DFT results

YOs₂ (Fd3̄m, no. 227)
functional: HSE06
theoretical E_g: 0.0 eV
experiment: YOs2 (C14, P63/mmc): band gap = 0 eV (a metal, no gap)

Ba₂Ag₂BiSb (P3̄m1, no. 164), (2+2) SL
functional: PBEsol
theoretical E_g: 0.0 eV

Y3ZrIr2Rh2 (P4/mmm), 4 + 4 superlattice
functional: r²SCAN
ΔH_f: -0.9 eV per atom

Nb₂Al₃Pt₃ (Pmmn, no. 59), (2+2) SL
functional: HSE06
cell volume per atom: 16 Å^3/atom

MnSnNi₆ (P4/mmm, no. 123), (1+1) SL
functional: LDA
cell volume per atom: 11 Å^3/atom

ordered YTa₀.₅Nb₀.₅O₄ (I4̄, no. 82), (1+1) SL
functional: r²SCAN
median ħω of optical transitions: 8.896 eV

alpha-TiCr₂
functional: HSE06
theoretical E_g: 0.0 eV

ordered RhAl₀.₅Ga₀.₅ (R3̄m, no. 166), (4+4) SL
functional: PET-MAD-S 1.6 (machine-learned potential)
cell volume per atom: 13 Å^3/atom

WC-type ruthenium monoboride
functional: r²SCAN
theoretical E_g: 0.0 eV

HfPdRuCu (P4/mmm, no. 123), (2+2) SL
functional: LDA
DOS near E_F (about ±0.4 eV): 0.494 states/eV per atom

Co₄Fe (R3̄m, no. 166)
functional: r²SCAN
DOS near E_F (about ±0.4 eV): 0.718 states/eV per atom
spin polarisation of the electronic states near the Fermi level: -64.43 %
largest atomic spin magnetic moment: 2.840 μB

Cs₂MoBr₆ (P3̄m1, no. 164)
functional: MS-PBEl
remark: doubtful: it includes the strain energy of another functional's geometry
ΔH_f: -1.2 eV per atom

ordered Ga₀.₅Al₀.₅O (R3̄m, no. 166)
functional: mBEEF
theoretical E_g: 0.0 eV

ordered Sr₀.₅Ca₀.₅AuBi (P3m1, no. 156), (2+2) SL
functional: PBEsol
theoretical E_g: 0.0 eV

SnSeS (P3m1, no. 156), (4+4) SL
functional: rev-vdW-DF2
cell volume per atom: 25 Å^3/atom

ordered Sr₂Ag₂As₀.₅P₀.₅Bi (P3m1, no. 156), (1+1) SL
functional: OFR2
R(589 nm): 49.98 %
n at 589 nm: 5.063
absorption index k at 589 nm: 1.932
n at 193 nm: 1.409
absorption index k at 193 nm: 1.792

PtPdNiAl (Pmmm, no. 47)
functional: PET-OMat-S (machine-learned potential)
elastic-constant Debye temperature T_D: 345.6 K

β-CoGa
functional: HSE06
theoretical E_g: 0.0 eV

ScNi₄Zn (F4̄3m, no. 216)
functional: r²SCAN
DOS near E_F (about ±0.4 eV): 0.697 states/eV per atom

hcp Ni (P63/mmc)
functional: EAM (force field)
cell volume per atom: 11 Å^3/atom
experiment: Ni (Fm-3m): volume = 10.94 Å³/atom (diffraction)

LaYZn₂As₂O₂ (P2₁/m, no. 11), (2+2) SL
functional: r²SCAN
median ħω of optical transitions: 4.374 eV

Sr2Ag2Bi2Se3S3 (P-1), 2 + 2 superlattice
functional: r²SCAN+D3(BJ)
remark: doubtful: it includes the strain energy of another functional's geometry
ΔH_f: -1.0 eV per atom

MnFe₂Ge (P4/mmm, no. 123)
functional: r²SCAN
cell volume per atom: 12 Å^3/atom

MgVIrZn (F4̄3m, no. 216)
functional: SevenNet-0 (machine-learned potential)
cell volume per atom: 15 Å^3/atom